Fe(OH)2 (P-3m1) by HSE06 => calculated lowest direct bandgap 2.96 eV
chalcopyrite GaSb0.5As0.5 by r²SCANh => volume 25.4 Å^3/atom
NH2TeF5 (P21) by r²SCAN+D4 => crystal density 3.64 g/cm^3, decomposition energy ΔE_d (compound minus competing phases) 206 meV per atom
tetragonal YMn2As2 (I4/mmm, #139) by r²SCAN => crystal density 6.09 g/cm^3, decomposition energy ΔE_d (compound minus competing phases) 164 meV per atom, cohesive energy (E_coh) 4.04 eV atom⁻¹, N(E_F) 0.42 per eV per atom
trigonal La2TeI2 (P-3m1, #164) by r²SCAN+rVV10 => crystal density 5.66 g/cm^3, decomposition energy ΔE_d (compound minus competing phases) -3 meV per atom, cohesive energy (E_coh) 4.51 eV atom⁻¹, N(E_F) 0.54 per eV per atom
cubic manganese monoselenide (P-43m, #215) by HSE06 => calculated band-gap energy 2.67 eV [observed: MnSe (NaCl type, Fm-3m): band gap = 2.5 eV]
LaYMn6Si5 (I4mm) by r²SCAN => volume 17.4 Å^3/atom
BaCe3N (Pm-3m) by PBE => crystal density 7.48 g/cm^3, decomposition energy ΔE_d (compound minus competing phases) 312 meV per atom, cohesive energy (E_coh) 4.33 eV atom⁻¹, N(E_F) 2.20 per eV per atom
trigonal potassium lithium sulphate (P31c, #159) by AFQMC on cohesion (with the RPA's size correction) => auxiliary-field QMC cohesive energy E_coh 4.42 eV atom⁻¹, ratio of the correlation contribution to the total cohesive energy 41 %
rhombohedral Li9Rh4Cd2In5 (R3m, #160) by r²SCAN+rVV10 => volume 16.3 Å^3/atom
triclinic Ge2H3ICl2 (P1, #1) by rev-vdW-DF2 => E_f -0.31 eV atom⁻¹
triclinic K3TaSe6 (P1, #1) by r²SCAN => volume 32.6 Å^3/atom
cubic germanium(II) telluride (P213, #198) by r²SCAN+D4 => E_f -0.02 eV atom⁻¹ [observed: GeTe (R3m): formation enthalpy = -7.8 kcal/mol (298 K)]
HfTaN3 (Cmcm) by a learned potential, which relaxed it where DFT didn't => volume of the structure optimised with an ML potential alone 10.96 Å^3/atom, formation energy after relaxation with a machine-learned potential only -1.404 eV atom⁻¹, ML-predicted energy above hull at the ML-relaxed geometry -1 meV per atom
KGe2N3 (C2/c) by r²SCAN => calculated band-gap energy 2.88 eV
InCl3 (C2/m) by PBE => volume 32.2 Å^3/atom
tetragonal CsCuCdTe2 (I-4m2, #119) by r²SCAN => E_f -0.66 eV atom⁻¹
tetragonal copper manganese arsenide (P4/nmm, #129) by r²SCAN => volume 16.5 Å^3/atom
orthorhombic NaTiCl3 (Fddd, #70) by r²SCAN+U+rVV10 => largest altermagnetic band splitting 0.11 eV, avg. altermagnetic splitting ΔE_avg 0.026 eV, E(lowest non-altermagnetic order) − E(lowest altermagnetic order) 0.0 meV per magnetic atom
orthorhombic CrTi2VO8 (Cmmm, #65) by r²SCAN => E_f -2.87 eV atom⁻¹
LuOCl (Pmmn) by r²SCAN => volume 21.8 Å^3/atom
trigonal UCu2P2 (P-3m1, #164) by r²SCAN => magnetic moment 0.00 μ_B/atom
CsCl-type LuPd (Pm-3m) by r²SCAN => volume 19.9 Å^3/atom [observed: volume = 20.04 Å³/atom (diffraction)]
tetragonal Mn4FeIr (P4mm, #99) by r²SCAN => largest atom-resolved magnetic moment 3.88 Bohr magnetons, μ_0M 0.42 T, magnitude of the spin polarization at the Fermi level 15 %